DFT results

* NbP2 (C2/m), -0.5% biaxial strain in the (001) plane: r2SCAN meta-GGA maximum first-shell P–neighbour separation r_max 2.877 angstrom, strain along the (001) plane normal 0.347 %
* cubic HfZr3Ir4As4 (P-43m, #215): HSE06 hybrid DFT V/N 19 A^3/atom
* orthorhombic LaAgInGa2 (Imm2, #44): PET-OMAD-S (machine-learned potential) lowest zone-center optical phonon frequency (negative if imaginary) 54.35 cm⁻¹
* CaLuS2 (P4/mmm): r2SCAN meta-GGA basal-plane resistivity due to electron-phonon scattering at 300 K 21.55 μΩ·cm, phonon resistivity ρ_ph parallel to c at T = 300 K 16.54 μΩ·cm, electron-phonon coupling strength λ 0.379, mean free path of electrons at 300 K 9.290 nm
* triclinic Ba4Sn2SeS7 (P1, #1): r2SCAN meta-GGA lowest zone-center optical phonon frequency (negative if imaginary) 47.40 cm⁻¹, direction-averaged n(0) 2.147
* monoclinic Ti2SO2 (C2, #5): r2SCAN meta-GGA density of electronic states g(E) within roughly 0.4 eV on either side of the Fermi level 0.460 states/eV per atom, highest zone-center phonon frequency of the computed cell 564.6 cm⁻¹
* hexagonal TiRuGe (P-6m2, #187): HSE06 hybrid DFT density of electronic states g(E) within roughly 0.2 eV on either side of the Fermi level 0.510 states/eV per atom, Fermi velocity averaged over the Fermi surface 4.656 10⁵ m/s
* tetragonal Mg2SiGeP4 (I-4, #82): SG4 (remark: without LO-TO splitting) ω_max(Γ) 477 cm⁻¹
* rhombohedral bismuth indate (BiInO3) (R-3, #148): DFT (PBEsol) V/N 14 A^3/atom [measured: BiInO3 (Pna21): volume = 13.99 Å³/atom (diffraction)]
* Fe2Mn5CoAl4 (I4mm): DFT (PBEsol) (remark: doubtful) formation energy referenced to the P4/mmm phases of FeCo3Al2 and FeMn3Al2 -1.567 meV per atom, Poisson's ratio (Voigt–Reuss–Hill average) 0.253, isotropic aggregate V_P 6.632 km/s, transverse sound velocity v_t of the polycrystalline aggregate 3.812 km/s, Debye temperature (elastic) 554.4 K
* Al3Co4Si4 (I-43m): r2SCAN meta-GGA V/N 14 A^3/atom
* tetragonal LaScGa2 (P4/mmm, #123): BEEF-vdW lowest zone-center optical phonon frequency (negative if imaginary) 103.7 cm⁻¹